First-principles data

HSE06@PBE run on ordered Cd0.375Zn0.625O [Amm2, #38], in the unit cell of Mg3Zn5O8 finished: calculated direct band gap = 1.873 eV
DFT (r2SCAN) run on ordered CdS0.5Se0.5 [I2_12_12_1, #24] finished: calculated direct band gap = 1.238 eV
GW (G0W0 from PBE) run on ordered GaSe0.75S0.25 [P3m1, #156] finished: calculated direct band gap = 1.851 eV
hybrid DFT (HSE06) run on GeBi2As2I2 [R-3m, #166] finished: calculated direct band gap = 0.449 eV
PBEsol+D3(BJ) run on Al3As2Sb [P3m1, #156], (10-10) biaxial strain, ε = +1.5% finished: calculated direct band gap = 0.420 eV
DFT (PBEsol) run on wurtzite MgO [P63mc] finished: calculated direct band gap = 3.367 eV [measured: MgO (rock-salt, Fm-3m): band gap = 7.8 eV (approximate)]
WC run on ordered WSe1.5S0.5, 2D slab, +3% uniaxial strain along the shortest lattice vector, other dimensions fixed finished: calculated direct band gap = 1.448 eV
PBEsol0 run on Pb2ZrTiO6 [I4mm], -1.5% biaxial strain in the (001) plane finished: calculated direct band gap = 4.475 eV
GW (G0W0 from PBEsol) run on wurtzite silicon carbide, -1.5% [11-20] uniaxial strain finished: calculated direct band gap = 5.032 eV [measured: unstrained SiC (3C, F-43m): smallest direct gap = 6.0 eV (298 K)]
DFT (r2SCAN) run on ZrC2O6 [C222], at 1.5 GPa finished: calculated direct band gap = 3.115 eV
DFT-LDA run on Cd2InVO6 [C2/m, #12], -1% [001] uniaxial strain finished: calculated direct band gap = 1.139 eV
GW (G0W0 from PBE) run on Al3PAs2 [P3m1, #156] finished: calculated direct band gap = 3.037 eV
hybrid DFT (HSE06) run on sinoite (disilicon dinitride oxide), -1% [100] uniaxial strain finished: calculated direct band gap = 6.526 eV
LAK run on Cs3KAg2Sb2 [Pm, #6], +3% (001) biaxial strain, out-of-plane dimension fixed finished: calculated direct band gap = 1.279 eV
HSE06@PBE run on yttrium tantalate (YTaO4) [P-4m2, #115] finished: calculated direct band gap = 4.679 eV [measured: YTaO4 (C2/c): band gap = 5.0 eV (transmittance)]
GW (G0W0 from PBE) run on Sr2YSbO6 [Fm-3m, #225] finished: calculated direct band gap = 5.543 eV